Calculations on CeH₃O₃ in P6₃/m with LDA yield a maximum local spin moment of 1.036 μB.

With SevenNet-0 (machine-learned potential), we obtain for Ba₂PbSn₃O₉ in P4/mmm (remark: without LO-TO splitting) an ω_max(Γ) of 682 1/cm.

As measured, Mo (Im-3m) has a bulk modulus of 261.2 GPa. Calculations on body-centered cubic Mo with r²SCAN yield a bulk modulus B of 274 GPa.

In the lab, unstrained GaN (P63mc) shows a highest zone-centre phonon of 692 cm⁻¹ (300 K, inelastic x-ray scattering). Calculations on wurtzite GaN (ε_biax = +1.5% in the (0001) plane) with PBE (remark: without LO-TO splitting) yield an ω_max(Γ) of 645 1/cm.

With PBEsol0, we obtain for ordered Sc₀.₇₅In₀.₂₅N in C2/c (remark: doubtful: it includes the strain energy of another functional's geometry) an energy relative to the C2/m ordering with 42% unlike pairs of -0.414 meV/atom.

With LDA, we obtain for CdCl2-type NiCl₂ (ε_biax = +1% in the (0001) plane) a lowest q = 0 optical phonon frequency ν_opt (minus sign if imaginary) of 183.3 1/cm.

Calculations on ordered Cd₀.₅Hg₀.₅Se in P3m1 (uniaxial strain ∥ [1-100]: +1.5%) with PBE yield a V/N of 30.5 Å³/atom.

With PET-OMat-S (machine-learned potential), we obtain for LiCo7O8 in R-3m (remark: doubtful) a lowest q = 0 optical phonon frequency ν_opt (minus sign if imaginary) of 141.8 1/cm.

With LDA, we obtain for Sr₂TiSnO₆ in Pmm2 an electron effective mass m* of 1.16 m_e.

With PBE, we obtain for PbZnSSe in R3m a Debye temperature (elastic) of 175.7 K.

As measured, CdCl2 (R-3m) has a band gap of 6.4 eV (single crystal, near-normal-incidence reflectance). Calculations on CdCl₂ in R-3m with HSE03 yield a calculated energy gap of 4.61 eV.

In experiments on unstrained GeO2 (P3121), the volume is 13.54 Å³/atom (298 K, diffraction). With PBE, we obtain for quartz-type GeO₂ (ε_biax = +1.2% in the (0001) plane) a V/N of 14.4 Å³/atom.

Calculations on Cu2ReMoO6 in R-3 with PBEsol+U yield a mean density of states in a window of roughly ±0.2 eV centred on E_F of 0.537 states/eV per atom.

Calculations on MoVS₄ in P-6m2 with LDA yield a mean density of states in a window of roughly ±0.2 eV centred on E_F of 0.480 states/eV per atom, a near-E_F spin polarization of -13.64 % and a maximum local spin moment of 0.303 μB.

Calculations on rock-salt WC (ε_biax = -0.5% in the (110) plane) with PBEsol (remark: without LO-TO splitting) yield an ω_max(Γ) of 444 1/cm.

Calculations on a 2D sheet of InSbSeTe₂ with r²SCAN yield a calculated E_g (direct) of 1.035 eV.

With PBE, we obtain for PtNi2 in P-3m1 a mean density of states in a window of roughly ±0.2 eV centred on E_F of 1.667 states/eV per atom, an average Fermi velocity of 2.732 10⁵ m/s, a near-E_F spin polarization of -76.16 % and a maximum local spin moment of 0.759 μB.

With PBEsol, we obtain for wurtzite CdTe in P63mc a lowest q = 0 optical phonon frequency ν_opt (minus sign if imaginary) of 26.94 1/cm.

With MACE-MPA-0 (machine-learned potential), we obtain for CuAu-I ordered In₀.₅Ga₀.₅As in P-4m2 an elastic stiffness constant C44 of 36.39 GPa, a ν (Hill average) of 0.307, an empirical Vickers hardness estimate of 3.714 GPa, an isotropic aggregate V_P of 4.131 km/s, a polycrystalline transverse sound velocity of 2.178 km/s and a Debye temperature (elastic) of 242.3 K.

When SiC (alpha, wurtzite, P63mc) is measured, the electron mass is 0.6 m_e (300 K). With GFN1-xTB (tight binding), we obtain for 24R-SiC an electron effective mass m* of 0.60 m_e.

With PBEsol, we obtain for Na₂Li₂OSe in R3m (external pressure of 6 GPa) a length of lattice vector a of 4.034 Å, a lattice parameter c of 18.60 Å, a ρ_calc of 2.943 g/cm³, an average distance from each atom to its closest neighbor of 2.216 Å, a shortest Se–neighbor distance in the first coordination shell of 2.550 Å and a first-shell Se bond distance (max.) of 2.658 Å.

With PBE+rVV10L, we obtain for HfTaC₂ in P2/m (remark: doubtful: it includes the strain energy of another functional's geometry) a formation energy of -0.88 eV per atom.

With LDA, we obtain for MoCrC₂ in P-3m1 a mean density of states in a window of roughly ±0.2 eV centred on E_F of 0.434 states/eV per atom and an average Fermi velocity of 3.090 10⁵ m/s.

Calculations on Fe6ZnSi in P2/m with PBE yield a formation energy of -0.03 eV per atom.

Calculations on Nb2AsP in Pc (-1% uniaxial strain along [100]) with PET-OMAD-S (machine-learned potential) yield a V/N of 16.3 Å³/atom.

With PBEsol, we obtain for FePSe3 in R-3 (at 6 GPa) (remark: doubtful) a mean density of states in a window of roughly ±0.2 eV centred on E_F of 0.472 states/eV per atom.

With PBEsol, we obtain for GaAl₂N₃ in P-3m1 (ε_biax = +1.2% in the (10-10) plane) a strain energy E_s of 4.398 meV/atom and an average in-plane stress (tensile positive) of 6.783 GPa.

Calculations on ordered Co₂Ge₀.₅Sn₀.₅ in P-6m2 with PBE yield a ρ_calc of 9.232 g/cm³, an average distance from each atom to its closest neighbor of 2.423 Å, a length of lattice vector a of 4.163 Å, a lattice parameter c of 5.117 Å and a ⟨d_NN⟩ (Sn site, 11-fold coordination) of 2.619 Å.

With revPBE, we obtain for Ti₅C₂N₃ in C2/m a formation energy of -1.50 eV per atom.

With r²SCAN, we obtain for B2 ScCd an elastic stiffness constant C44 of 63.08 GPa, a ν (Hill average) of 0.283, an isotropic aggregate V_P of 4.529 km/s, a polycrystalline transverse sound velocity of 2.491 km/s and a Debye temperature (elastic) of 295.5 K.

Calculations on γ-Si3N4 in Fd-3m with PBEsol yield a ΔE (vs. P63/m phase) of 78.23 meV/atom.

With WC, we obtain for CaCd2As2 in P-3m1 (+3% biaxial strain in the (0001) plane) (remark: without LO-TO splitting) an ω_max(Γ) of 183 1/cm.